PBEsol gives MgCdSSe (R3m) (+1.2% uniaxial strain along [0001]) a calculated direct gap Eg,dir of 1.559 eV.

LAK gives CsCl-type nickel monoaluminide an atomic volume of 12.0 Å³ per atom. In the lab, NiAl (Pm-3m) shows a volume of 11.96 Å³/atom (diffraction).

PBE+D3(BJ) gives SnSTe (R3m) (on the lattice of WSTe) a density of states N(E) averaged over approximately EF ± 0.2 eV of 0.541 states/eV per atom and a Fermi-surface average of vF of 8.351 10⁵ m/s.

PBE gives HfGeSiN₄ (Cm) (+2.4% biaxial strain in the (001) plane) an atomic volume of 11.7 Å³ per atom.